DFT results

When beta-O4SnW is calculated with r2SCAN meta-GGA, the strongest infrared line is 861 cm-1, the strongest infrared line's intensity is 1478 km/mol, the total infrared intensity is 5124 km/mol and the highest polar longitudinal frequency is 972 cm-1.
We ran r²SCAN+rVV10 on CsCuNpS3 (space group #63) and found that its volume is 25.9 Å³/atom. Experimentally, it has a volume of 25.55 Å³/atom (100 K, diffraction).
We ran r²SCAN + spin-orbit coupling on hole carriers in anti-NiAs-type BRh (remark: The undoped crystal's own electrons and holes change the coefficient by 10 μV/K or more up to 10²¹ per cm³ at 300 K, up to 10²¹ at 600 K and up to 10²¹ at 900 K, and the second set's often at heavier doping and lower temperature too. Those values hang on the overlap, and on giving electrons and holes the same relaxation time. r2SCAN can close a real gap. HSE06 gives these bands no gap) and found that its highest power factor over relaxation time (300 K) is 0.017 ×10¹⁰ W/(m K² s), its highest power factor over relaxation time (600 K) is 0.011 ×10¹⁰ W/(m K² s) and its highest power factor over relaxation time (900 K) is 0.00068 ×10¹⁰ W/(m K² s).
When Ba3In2O16P4 (space group #14) is calculated with r2SCAN meta-GGA, the rms displacement at 298 K (P, a) is 0.081 Å, the rms displacement at 298 K (P, b) is 0.076 Å, the rms displacement at 298 K (P, c) is 0.075 Å, the rms displacement at 298 K (O, a) is 0.106 Å, the rms displacement at 298 K (O, b) is 0.104 Å and the rms displacement at 298 K (O, c) is 0.105 Å.